First-principles data

Compound	Space group	Case	observed	Method	Result
Sr2PtTiO6	I4/m	-	-	HSE	net magnetization 0.00 μB per atom
PbSi3	P-4m2	-	-	r²SCAN+rVV10	compression modulus 71 GPa
MgAu2	I4/mmm	(110) surface	-	r²SCAN	surface energy 0.78 J m-2
(21-34) rhombohedral Ba3MoO6 surface	R-3, no. 148	against: CdTe	-	band alignment in G0W0 (on r²SCAN's bands)	ionization energy (G0W0) 5.29 eV; E_vac − E_CBM (G_0W_0) 1.15 eV; G0W0 conduction band offset relative to CdTe 3.34 eV; G0W0 hole injection barrier from CdTe -1.00 eV; limiting band-offset barrier for carriers from CdTe (G₀W₀) -1.00 eV
(110) tetragonal Ag5InNa surface	I-4m2, no. 119	sites: 2	-	the study of adsorption in the RPA (on RPBE's orbitals and structures)	energy of on-top CO relative to the most favourable alternative site in the random-phase approximation -0.22 eV
trigonal AlCCrV	P-3m1, no. 164	-	-	r²SCAN	G-modulus 130 GPa; E-modulus 308 GPa
cubic K3SbSe4	I-43m, no. 217	-	K3SbSe4 (R3c): volume = 31.74 Å³/atom (diffraction)	r²SCAN+rVV10	average volume per atom 31.2 Å^3/atom
tetragonal Si2Sr3	P43212, no. 96	-	-	r²SCAN	average volume per atom 29.4 Å^3/atom